Ir2RhAg (P3m1)
functional: DFT (PBEsol)
remark: without LO-TO splitting
highest optical phonon frequency at Γ: 225 cm^-1

WSi2C3 (I-4m2)
functional: DFT (PBEsol)
remark: without LO-TO splitting
highest optical phonon frequency at Γ: 787 cm^-1

InKSe2 (I4/mcm, #140), on the lattice of TlInSe2
functional: PET-OMAD-S (machine-learned potential)
remark: without LO-TO splitting
highest optical phonon frequency at Γ: 231 cm^-1

rock-salt tin arsenide, at 3 GPa
functional: r2SCAN meta-GGA
remark: without LO-TO splitting
highest optical phonon frequency at Γ: 100 cm^-1

In3P2As (P3m1, #156)
functional: DFT (PBEsol)
remark: without LO-TO splitting
highest optical phonon frequency at Γ: 321 cm^-1

ordered Mg0.5Zn0.5O (P-6m2, #187)
functional: DFT (PBEsol)
remark: without LO-TO splitting
highest optical phonon frequency at Γ: 507 cm^-1

MoW2 (I4/mmm), on the lattice of NbW2
functional: PET-OMAD-S (machine-learned potential)
remark: without LO-TO splitting
highest optical phonon frequency at Γ: 229 cm^-1

Ag3Ti (P4/mmm, #123)
functional: MACE-MPA-0 (machine-learned potential)
remark: without LO-TO splitting
highest optical phonon frequency at Γ: 190 cm^-1

rock-salt yttrium antimonide (Fm-3m, #225)
functional: r2SCAN meta-GGA
remark: without LO-TO splitting
highest optical phonon frequency at Γ: 159 cm^-1

fluorite-type In2Au, +1% biaxial strain in the (111) plane
functional: DFT (PBEsol)
remark: without LO-TO splitting
highest optical phonon frequency at Γ: 121 cm^-1

defect chalcopyrite cadmium indium selenide (I-4, #82)
functional: PET-OMAD-S (machine-learned potential)
remark: without LO-TO splitting
highest optical phonon frequency at Γ: 214 cm^-1

MnP-type PdSi (Pnma)
functional: PET-OMAD-S (machine-learned potential)
remark: without LO-TO splitting
highest optical phonon frequency at Γ: 382 cm^-1

L12 zirconium trialuminide (Pm-3m, #221)
functional: DFT (PBEsol)
remark: without LO-TO splitting
highest optical phonon frequency at Γ: 329 cm^-1

delafossite CuAlO2 (R-3m), -3% biaxial strain in the (0001) plane
functional: DFT (PBEsol)
remark: without LO-TO splitting
highest optical phonon frequency at Γ: 772 cm^-1
measured: unstrained CuAlO2 (delafossite, R-3m): highest zone-centre phonon = 767 cm⁻¹ (powder, Raman spectroscopy)

hcp hafnium, at 4.5 GPa
functional: DFT (PBE)
remark: without LO-TO splitting
highest optical phonon frequency at Γ: 112 cm^-1

NaNGeO (R3m, #160)
functional: WC
remark: without LO-TO splitting
highest optical phonon frequency at Γ: 1023 cm^-1

Heusler InAu2Zr (Fm-3m, #225)
functional: DFT (PBEsol)
remark: without LO-TO splitting
highest optical phonon frequency at Γ: 136 cm^-1

AlSc2N3 (P-3m1, #164)
functional: DFT (PBEsol)
remark: without LO-TO splitting
highest optical phonon frequency at Γ: 698 cm^-1

A15 IrNb3
functional: r2SCAN meta-GGA
remark: without LO-TO splitting
highest optical phonon frequency at Γ: 296 cm^-1

rhodium diselenide (P42/mnm, #136)
functional: PET-OMAD-S (machine-learned potential)
remark: without LO-TO splitting
highest optical phonon frequency at Γ: 261 cm^-1

A15 Ta3Au (Pm-3n)
functional: DFT (PBEsol)
remark: without LO-TO splitting
highest optical phonon frequency at Γ: 209 cm^-1

B2 PdBe
functional: DFT (PBEsol)
remark: without LO-TO splitting
highest optical phonon frequency at Γ: 383 cm^-1

AlGa2PAs2 (I-4m2, #119)
functional: DFT (PBEsol)
remark: without LO-TO splitting
highest optical phonon frequency at Γ: 387 cm^-1

NiHfGe (F-43m, #216), -3.6% biaxial strain in the (001) plane
functional: DFT (PBEsol)
remark: without LO-TO splitting
highest optical phonon frequency at Γ: 271 cm^-1

W2Ta (I4/mmm, #139)
functional: EAM (force field)
remark: without LO-TO splitting
highest optical phonon frequency at Γ: 183 cm^-1

Mg2SrSb2 (P-3m1, #164)
functional: DFT (PBEsol)
remark: without LO-TO splitting
highest optical phonon frequency at Γ: 238 cm^-1

MoWC (P3m1, #156)
functional: PET-OMat-S (machine-learned potential)
remark: without LO-TO splitting
highest optical phonon frequency at Γ: 616 cm^-1

gallium nitride, -3% uniaxial strain along [0001]
functional: DFT (PBEsol)
remark: without LO-TO splitting
highest optical phonon frequency at Γ: 702 cm^-1
measured: unstrained GaN (P63mc): highest zone-centre phonon = 692 cm⁻¹ (300 K, inelastic x-ray scattering)

Rh3Ti (Pm-3m, #221)
functional: DFT (PBEsol)
remark: without LO-TO splitting
highest optical phonon frequency at Γ: 225 cm^-1

B1 yttrium monoselenide
functional: DFT (PBEsol)
remark: without LO-TO splitting
highest optical phonon frequency at Γ: 213 cm^-1

cubic lutetium dihydride, +2.25% biaxial strain in the (001) plane, other dimensions held
functional: vdW-DF-cx
remark: without LO-TO splitting
highest optical phonon frequency at Γ: 1174 cm^-1
measured: unstrained LuH2 (Fm-3m): highest zone-centre phonon = 1200 cm⁻¹ (powder, Raman spectroscopy)

VNbC (P3m1, #156)
functional: PET-OMAD-S (machine-learned potential)
remark: without LO-TO splitting
highest optical phonon frequency at Γ: 649 cm^-1